1. XA-type CoFe₂Si: r2SCAN+D3 Fe spin magnetic moment m_s 2.80 μB, Co spin magnetic moment m_s 1.18 μB
2. FeO₄Sb₂ (P4₂/mbc): PBE0 Fe spin magnetic moment m_s 3.47 μB; vs observed: ordered moment = 3.8 μB (for Fe, 4.2 K)
3. iron(II) oxide (Fm3̄m): DFT-PBE Fe spin magnetic moment m_s 3.32 μB; vs observed: ordered moment = 4.03 μB (for Fe, for the composition Fe₀.₉₉O, at 8 K, by neutron diffraction, on a powder)
4. L12 FePd₃: vdW-DF-cx Fe spin magnetic moment m_s 3.31 μB, Pd spin magnetic moment m_s 0.35 μB; vs observed: ordered moment = 2.73 μB (Cu3Au type, for Fe, 300 K, neutron diffraction and magnetization), ordered moment = 0.34 μB (Cu3Au type, for Pd)